DFT results

Pt6InAl in P4/mmm; HSE06; stiffness matrix element C33: 317.6 GPa; stiffness matrix element C44: 92.78 GPa; ν (Hill average): 0.346; longitudinal wave speed c_L in a polycrystal: 4.364 km s⁻¹; transverse elastic wave velocity in the polycrystal: 2.117 km s⁻¹; θ_D from elastic constants: 285.1 K
Sc3IrIn2Al3 in P-62m; PET-OMAD-S (machine-learned potential); lowest q = 0 optical phonon frequency ν_opt (minus sign if imaginary): 100.5 cm-1
LaTlSSe in P-6m2; optB88-vdW (remark: doubtful); electron band mass: 1.12 m_e
CaAuSi3 in I4mm, on the lattice of CaCuSi3; GGA-PBEsol; ρ(300 K): 18.0 uOhm cm
Zr4RhGe in I422; HSE06; volume per atom: 19.7 Å3/atom
Ba3As2 in P-3m1; GGA-PBEsol; volume per atom: 36.3 Å3/atom
BeSe in P-3m1; r²SCAN+D3(BJ) (remark: without LO-TO splitting); highest optical phonon frequency at Γ: 515 cm-1; vs experiment: BeSe (F-43m): highest zone-centre phonon 501 cm⁻¹ (film, Raman scattering)
FeIr2Rh in I-4m2, at 2 GPa; HISS; computed band gap E_g: 0.00 eV
InAl3BAs5 in R3m; TASK (remark: doubtful: the gap is so narrow that the bands may be crossed or inverted); computed band gap E_g: 0.12 eV
SrIn2Ag3 in P6/mmm; HSE06 (remark: doubtful: it includes the strain energy of another functional's geometry); formation energy per atom: -0.24 eV per atom
Cu2HgSnSTe3 in Cm, at 4.5 GPa; SG4; volume per atom: 25.1 Å3/atom
TiIr4Al3 in I4/mmm; PET-OMat-S (machine-learned potential); bulk modulus K: 225 GPa
MgSc2GeO6 in R3; r²SCAN; volume per atom: 10.6 Å3/atom
ZrGeO4 in Cmmm; LMBJ; hole conductivity effective mass (directional harmonic mean): 2.133 m_e
MnSbO2I in P21/m; HSE06 (remark: not the ground state; without LO-TO splitting); highest optical phonon frequency at Γ: 589 cm-1
Li2H6PtO6 in P-3, (0001)-plane biaxial strain: -2.25%; r²SCAN+D3(BJ); E(ε) − E(0): 3.083 meV atom⁻¹; ⟨σ_∥⟩ (tension positive): -3.177 GPa